DFT results

Compound, Space group, Case, Functional, Remark, Result, measured
HfS3, P21/m, +3% uniaxial strain along [100], PET-OMAD-S+D3(BJ) (machine-learned potential), -, "strain-induced change in total energy 6.174 meV/atom; σ (uniaxial, tension positive) 3.359 GPa", -
MoTiCSi, R3m, -, DFT-PBEsol, -, density of states N(E) averaged over approximately EF ± 0.2 eV 0.783 states/eV per atom; average vF 3.536 10⁵ m/s, -
Mg2Ti5, C2/m, -, PET-OMat-S (machine-learned potential), -, volume 18 Å³/atom, -
MgZn2WN4, I-42m, -, WC, -, E_f -0.7 eV per atom, -
Bi2GeS2Te2, Imm2, under 4 GPa, r2SCAN+rVV10+SOC, -, volume 27 Å³/atom, -
MnZnZr2, P4/mmm, -, PET-OMat-S (machine-learned potential), -, E_f -0.2 eV per atom, -
HgMg2SeTe3Zn, Pmm2, -, DFT-PBEsol, -, lowest Γ-point phonon frequency excluding acoustic modes (imaginary reported as negative) 26.24 cm^-1, -
NiS2, P63mc, -, HSE06+D3(BJ), -, density of states N(E) averaged over approximately EF ± 0.2 eV 0.197 states/eV per atom; Hill shear modulus 36.02 GPa; Young's modulus (Voigt–Reuss–Hill average) 91.36 GPa; elastic constant C11 207.8 GPa; elastic constant C12 81.11 GPa; elastic constant C13 30.90 GPa, -
Ga5Ru4Zn, P4/mmm, -, DFT-PBEsol, doubtful, Debye temperature (elastic) 389.1 K, -
Ga3In4As4Sb3, R3m, at 6 GPa, DFT-r2SCAN, -, calculated Eg^dir 0.574 eV, -
Se, C2221, uniaxially strained by -2% along [010], rev-vdW-DF2, -, CBM effective mass 1.03 m_0, -
β-SnSe, Cmcm, "+3% biaxial strain in the (001) plane, other dimensions held", r2SCAN+rVV10, -, harmonic average of the effective mass of holes over crystal directions 0.122 m_0; strain-induced change in total energy 10.91 meV/atom; average of the two in-plane principal stresses (tension taken as positive) 2.007 GPa, unstrained SnSe (Pnma): hole mass = 0.35 m_e (photoemission)
CrRh2Te4, C2/m, -, HSE12s, -, calculated band gap Eg 0.0 eV, -
KCaTa2O6, Cmmm, -, HSEsol, -, density of states N(E) averaged over approximately EF ± 0.2 eV 0.134 states/eV per atom, -
BaZn2As2, P-3m1, -, DFT-PBEsol, -, E_f -0.6 eV per atom, -
Lu3Pb7, Cmmm, -, DFT-r2SCAN, -, lattice constant a 4.538 Å; lattice parameter b 26.85 Å; c-axis length 4.538 Å; density 11.87 g/cm3; average nearest-neighbor distance 3.210 Å, -
NPbScTi, P-3m1, "P-3m1 configuration, 17% heteroatomic pairs", DFT-HSE06, -, calculated band gap Eg 0.0 eV, -
NbS3SeSn2Te2, Cm, -, MS0, doubtful: it includes the strain energy of another functional's geometry, E_f -0.4 eV per atom, -
P8Se11Te, P1, -, HSE06+D3(BJ), -, calculated Eg^dir 2.410 eV, -
Fe4Ni5, I4/mmm, -, DFT-r2SCAN, -, E_f -0.1 eV per atom, -
Pt3Si, Pm-3m, -, DFT-r2SCAN, -, density 17.44 g/cm3; average nearest-neighbor distance 2.744 Å; lattice constant a 3.880 Å; ⟨d⟩ from the Pt site to its 12 NNs 2.744 Å, "Pt3Si (phase not stated): density = 17.549 g/cm³ (X-ray); Pt3Si (Pm-3m): a = 3.88 Å (nanostructure, electron diffraction and microdiffraction)"
MgLaNi2Ga2, P-3m1, +1.6% biaxial strain in the (0001) plane, DFT-r2SCAN, -, density of states N(E) averaged over approximately EF ± 0.2 eV 0.570 states/eV per atom; strain-induced change in total energy 5.386 meV/atom; average of the two in-plane principal stresses (tension taken as positive) 3.155 GPa, -
AlNiPtRu, F-43m, -, DFT-r2SCAN, -, E_f -0.2 eV per atom, -
Cl8Mn3Na2, R-3m, parallel spin alignment, B1WC, -, calculated band gap Eg 4.1 eV, -